[WC] tetragonal Li2BaSe2 (I4/mmm) (remark: without LO-TO splitting): highest phonon wavenumber at q = 0 (without LO–TO splitting) = 417 1/cm
[GGA-PBE] monoclinic Tl3AsSe2S (Cm), -0.8% uniaxial strain along [001] (remark: without LO-TO splitting): highest phonon wavenumber at q = 0 (without LO–TO splitting) = 327 1/cm
[PBE+D3(BJ)] orthorhombic HfF2I2 (Cmmm), at 1.5 GPa (remark: without LO-TO splitting): highest phonon wavenumber at q = 0 (without LO–TO splitting) = 467 1/cm
[DFT-LDA] hexagonal ZnSnTe2 (P-6m2) (remark: without LO-TO splitting): highest phonon wavenumber at q = 0 (without LO–TO splitting) = 216 1/cm
[PET-MAD-S 1.6 (machine-learned potential)] 4H-Ge (P63/mmc) (remark: without LO-TO splitting): highest phonon wavenumber at q = 0 (without LO–TO splitting) = 288 1/cm [experimental value: Ge (diamond, Fd-3m): highest zone-centre phonon 300.6 cm⁻¹ (Raman)]
[DFT-LDA] NiCu2Hg (P4/mmm) (remark: without LO-TO splitting): highest phonon wavenumber at q = 0 (without LO–TO splitting) = 233 1/cm
[r²SCAN] tetragonal HfO2 (P42/nmc), +1.6% uniaxial strain along [100], other dimensions held (remark: without LO-TO splitting): highest phonon wavenumber at q = 0 (without LO–TO splitting) = 661 1/cm [experimental value: unstrained HfO2 (P21/c): highest zone-centre phonon 773 cm⁻¹ (Raman scattering)]
[GGA-PBE] NaCuSc2Te4 (P4/mmm) (remark: without LO-TO splitting): highest phonon wavenumber at q = 0 (without LO–TO splitting) = 239 1/cm